Task: estimate the PET-OMat-S (machine-learned potential) result for an ordered In0.8Al0.2P0.8Sb0.2(100) slab (No. 44) (slab thickness = 8.4 Å).
Answer: surface energy 0.52 J/m2

Q: What does PBEsol give for ordered ZnS0.8Se0.2 (No. 82)?
A: The mean electron mass is 0.15 m_e.

Q: What does PBEsol give for U_Ba^0 in Ba2UZnO6 (No. 225) (supercell size: 40 atoms, reference: pure elements)?
A: The defect formation energy is 1.76 eV.

Task: estimate the HSE06 result for the (010) surface of MgPb3S3Se (Cm) (8.2 Å film).
Answer: surface energy 0.26 J/m2

Q: What does SevenNet-0 (machine-learned potential) give for a neutral Cu vacancy (site 2 of 2) in ScCu4In3O8 (P2/m) (32-atom cell, from the pure elements)?
A: The defect formation energy is 0.95 eV.

Task: estimate the r²SCAN result for V_O^0 in RaFeTeO6 (No. 149) (supercell size: 27 atoms, reference: pure elements).
Answer: defect formation energy 2.67 eV

Task: estimate the TM result for In_Zn (site 2 of 2) in HgZn2Te3 (No. 9) (site fraction 1/12) (remark: doubtful: it includes the strain energy of another functional's geometry).
Answer: substitution energy 1.08 eV

Q: What does LDA give for an ordered Ta0.8Nb0.2(001) slab (No. 87) (slab thickness = 11.5 Å) (remark: doubtful: it includes the strain energy of another functional's geometry)?
A: The surface energy is 2.84 J/m2.

Task: estimate the HSE06 result for Ag_In in IGZO (InGaZnO4) (No. 160) (site fraction 1/4).
Answer: lattice constant a 3.306 Å, lattice constant c 25.81 Å, mean distance from the doped site to its 6 nearest neighbours 2.194 Å and change in volume per atom -0.202 %

Task: estimate the r²SCAN result for Pd_Cu (site 1 of 3) in AgCu3Al6 (No. 156) (site fraction 1/12).
Answer: lattice constant a 4.174 Å, lattice constant c 10.20 Å, mean distance from the doped site to its 11 nearest neighbours 2.657 Å and change in volume per atom 0.579 %

Task: estimate the SevenNet-l3i5 (machine-learned potential) result for SrPd2InSn (P4/nmm).
Answer: energy of formation -0.69 eV/atom

Task: estimate the PBEsol result for niobium subcarbide (Nb2C) (No. 164).
Answer: energy of formation -0.55 eV/atom
In experiments on Nb2C (β), the formation enthalpy is -195 kJ/mol, or -0.674 eV/atom (298.15 K).

Task: estimate the LDA result for a neutral Sn vacancy (next to 2 Ca, 2 Mg and 8 Sn) in CaMgSn6 (P4/mmm) (32-atom cell).
Answer: density of states within about 0.4 eV of the Fermi level 0.480 states/eV per atom

Task: estimate the BEEF-vdW result for Ti_Sn in gray tin (tin) (site fraction 1/32).
Answer: substitution energy 1.73 eV

Task: estimate the r²SCAN result for a GdScGe(100) slab (No. 139) (slab thickness = 8.4 Å).
Answer: net moment 2.71 μB/atom

Task: estimate the PET-MAD-S 1.6 (machine-learned potential) result for W_Nb (next to 8 Nb) in Nb9Mo7 (No. 221) (site fraction 1/18).
Answer: substitution energy 0.00 eV

Task: estimate the HISS+SOC result for a Zr2MoSi6(001) slab (No. 21) (slab thickness = 13.4 Å) (remark: doubtful: it includes the strain energy of another functional's geometry).
Answer: surface energy 1.91 J/m2

Task: estimate the vdW-DF3-opt2 result for Sb_Ge in CaAu2Ge2 (No. 139) (site fraction 1/10).
Answer: density of states within about 0.4 eV of the Fermi level 0.309 states/eV per atom

Task: estimate the HISS result for a two-dimensional (2D) nanosheet of molybdenum ditelluride (MoTe2) (No. 186) (3L).
Answer: theoretical smallest direct gap 1.470 eV
In the lab, bulk MoTe2 (P63/mmc) shows a smallest direct gap of 1.03 eV (room-temperature photoluminescence).

Q: What does WC give for a TaCu2Al(110) slab (No. 99) (slab thickness = 8.0 Å)?
A: The density of states within about 0.2 eV of the Fermi level is 0.603 states/eV per atom.

Task: estimate the PBEsol result for V_Al^0 (site 2 of 3) in ordered Ga0.125Al0.875As0.5Sb0.5 (No. 146) (supercell size: 32 atoms, reference: pure elements).
Answer: defect formation energy 1.71 eV

Task: estimate the r²SCAN result for Gd2AgZn (No. 123).
Answer: density of states within about 0.2 eV of the Fermi level 0.695 states/eV per atom, mean Fermi velocity 3.688 10⁵ m/s, spin polarisation near the Fermi level 16.73 % and largest spin moment on one atom 6.948 μB

Task: estimate the r²SCAN result for a (110) slab of CaYPt2 (~10 Å thick, indexed on the ordered crystal's axes).
Answer: density of states within about 0.2 eV of the Fermi level 0.461 states/eV per atom

Q: What does PBEsol give for V_Ge^0 (next to 1 Ge, 3 Pd and 5 Zr) in Zr2PdGe2 (No. 12) (calculated in a cell of 30 atoms)?
A: The density of states within about 0.4 eV of the Fermi level is 0.532 states/eV per atom.

Q: What does HSE06 give for V_Al^0 (site 2 of 3) in TiRh4Al3 (No. 123) (calculated in a cell of 32 atoms)?
A: The density of states within about 0.4 eV of the Fermi level is 0.250 states/eV per atom.

Q: What does r²SCAN give for V_Mg^0 (next to 4 Mg, 8 Rh and 2 Si) in Mg2Rh3Si (No. 65) (calculated in a cell of 36 atoms)?
A: The mean outward shift of the defect site's first shell of neighbours is -0.026 Å and the largest shift of a host atom is 0.067 Å.

Task: estimate the HISS result for a GaAl2N3(100) slab (No. 119) (slab thickness = 7.8 Å).
Answer: theoretical smallest direct gap 4.214 eV
Experiment gives GaAl2N3 (alloy, P63mc) a band gap of 4.87 eV (film, optical transmittance and reflectance).

Q: What does HSE06 give for P substituting for Si (site 1 of 3) in GeSi5C5Sn (P3) (1 in 15)?
A: The theoretical widest gap near the Fermi level is 2.467 eV and the theoretical gap between filled and empty levels is 0.000 eV.

Q: What does optPBE-vdW give for a neutral H interstitial in LaTa4O12 (Im-3m) (34-atom cell, from the pure elements) (remark: doubtful: it includes the strain energy of another functional's geometry)?
A: The defect formation energy is 2.52 eV.

Q: What does BLYP give for Pd7Al (No. 225)?
A: The density of states within about 0.4 eV of the Fermi level is 1.145 states/eV per atom.

Task: estimate the HISS result for a MnNi3(0001) slab (No. 194) (slab thickness = 6.1 Å).
Answer: net moment 1.63 μB/atom

Task: estimate the HSE06 result for In4GaN5 (R3m).
Answer: theoretical widest gap near the Fermi level 0.776 eV and theoretical gap between filled and empty levels 0.776 eV
As measured, Ga0.2In0.8N (alloy, P63mc) has a band gap of 0.98 eV (film, 10 K, photoluminescence).